Calculated properties

Within PBE, Cr2AlB2 (Cmmm, no. 65) is found to have an electronic density of states near the Fermi level (within about 0.2 eV) of 0.472 states/eV per atom.
Within MACE-MPA-0 (machine-learned potential), Ag5PBr2 (R-3m, no. 166) is found to have a formation energy of -0.1 eV/atom.
Ca2Mn2CuO5 (Cmmm) was studied in PBE+U, where its net magnetization equals 0.0 μ_B/atom.
Within PBEsol, MoB2 (P63/mmc, no. 194) is found to have a density of 7.223 g/cm³, a mean NN distance of 1.930 Å, an a-axis lattice constant of 3.000 Å, a cell length c of 13.87 Å and an average Mo-site bond length (10 nearest neighbors) of 2.328 Å. As measured, MoB2 (hexagonal, P6/mmm) has a density of 7.8 g/cm³.
InGa2AlP4 (Amm2) (-2% biaxial strain in the (100) plane) was studied in PBEsol (remark: without LO-TO splitting), where its top zone-centre optical mode equals 431 1/cm.
Within SevenNet-l3i5 (machine-learned potential), L12 Cu3Pd (Pm-3m) is found to have a polycrystalline longitudinal sound velocity of 4.786 km s⁻¹, a speed of sound (shear waves, polycrystal) of 2.314 km s⁻¹ and an elastic Debye temperature θD of 330.7 K. In experiments on Cu3Pd (Fm-3m), the Debye temperature is 323 K (calorimetric, disordered).
HfV3N4 (Cmmm, no. 65) was studied in PBE (remark: doubtful), where its net magnetization equals 0.2 μ_B/atom.
Within PBEsol, Mn3GaN (Pm-3m, no. 221) (collinear AFM, moments changing sign from one (111) plane to the next) is found to have a calculated band gap of 0.0 eV.
Within HSE06, tetragonal TlSe is found to have a calculated band gap of 0.7 eV. As measured, it has a band gap of 0.74 eV (298 K).
Within r2SCAN+D4, Cd2SeTe (R3m) (-3% biaxial strain in the (0001) plane) is found to have a strain energy Es of 14.49 meV per atom and an average in-plane stress (tensile positive) of -2.468 GPa.
Within LDA, a 2D slab of AsSbSeTe2 (remark: doubtful) is found to have an E_vac − E_CBM of 5.0 eV.
Within PBE, NiVAsO6 (Cc) is found to have a net magnetization of 0.2 μ_B/atom.
cubic SrRuO3 (Pm-3m) was studied in PBEsol (remark: doubtful), where its largest atomic spin magnetic moment equals 0.925 μB. When SrRuO3 (perovskite, Pnma) is measured, the ordered moment is 1.4 μB (for Ru, neutron diffraction).
Within HSEsol, Al3GaO6 (R3, no. 146) (external pressure of 8 GPa) is found to have a calculated Eg^dir of 7.088 eV. Experiment gives Al3GaO6 (alloy, R-3c) a band gap of 7.88 eV (film, XPS energy-loss onset).
Within PET-OMAD-S (machine-learned potential), Ta2NbN3 (P-6m2, no. 187) is found to have a volume of 11 Å^3/atom.
Ga6AsSb5 (Cm) was studied in PBE+D3, where its volume equals 29 Å^3/atom.
Within PBE, TaVO5 (Pm, no. 6) (external pressure of 6 GPa) is found to have an a-axis lattice constant of 3.756 Å, a b of 3.598 Å, a cell length c of 6.234 Å, a density of 6.179 g/cm³, a mean NN distance of 1.823 Å and a min. Ta–1NN distance of 1.907 Å.
Within PBEsol, EuSnN2 (P3m1, no. 156) (remark: doubtful) is found to have an electronic density of states near the Fermi level (within about 0.2 eV) of 1.057 states/eV per atom and a spin polarization near EF of 88.43 %.
A 2D slab of HfZrSe2Te2 (uniaxial Δa/a0 = +6% at fixed transverse dimensions, with a the shortest lattice vector) was studied in PBE, where its ionization energy equals 5.1 eV.
GeSi2O6 (C222) was studied in AM05 (remark: doubtful), where its hole eff. mass (directional harmonic avg.) equals 3.007 m_0.
InAlN2 (P3m1, no. 156) was studied in PBEsol (remark: doubtful: it includes the strain energy of another functional's geometry), where its relative energy E_rel (reference: P-6m2 structure) equals -247.8 meV per atom.
Within PBEsol, InGa2Al2P5 (R3m, no. 160) (fixed InGa2Al2As5 cell) is found to have an electron band mass of 0.08 m_0.
SrTa4V2O16 (Amm2, no. 38) was studied in PBE+U, where its largest atomic spin magnetic moment equals 0.000 μB.
Bi3Te2Se (P3m1) (-0.5% biaxial strain in the (0001) plane) was studied in PBE+D3(BJ), where its volume equals 32 Å^3/atom.
diamond (C) (-3% [001] uniaxial strain, lateral dimensions fixed) was studied in non-SCC DFTB (tight binding), where its lowest ω_opt(Γ) (< 0 if imaginary) equals 1426 1/cm.
CsKTe (F-43m, no. 216) was studied in PET-OMAD-S+D3(BJ) (machine-learned potential), where its lowest ω_opt(Γ) (< 0 if imaginary) equals 84.18 1/cm.
Within EAM (force field), Mg2Cu (P6222, no. 180) (-2% uniaxial deformation along [1-100]) (remark: doubtful: it relaxed to a cell whose proportions differ from the given one's by over 8%) is found to have a strain energy Es of 1.026 meV per atom and a longitudinal stress in uniaxial tension (+) or compression (−) of -0.851 GPa.
Within WC, tausonite (SrTiO3) (+0.8% (001) biaxial strain) is found to have a calculated band gap of 1.7 eV. Experiment gives unstrained SrTiO3 (Pm-3m) a band gap of 3.2 eV (298 K).
W3MoSe8 (Pmm2, no. 25) was studied in rev-vdW-DF2, where its hole eff. mass (directional harmonic avg.) equals 0.918 m_0.
Within LDA, Pb2SnTiO6 (R3m, no. 160) (remark: doubtful: it includes the strain energy of another functional's geometry) is found to have a formation energy of -2.1 eV/atom.
Within SevenNet-0 (machine-learned potential), BaSrHfTiO6 (Pmmm, no. 47) is found to have a volume of 14 Å^3/atom.
Ga4Se3Te3 (Pm, no. 6) was studied in r2SCAN (remark: doubtful: the gap is so narrow that the bands may be inverted), where its electron band mass equals 0.25 m_0.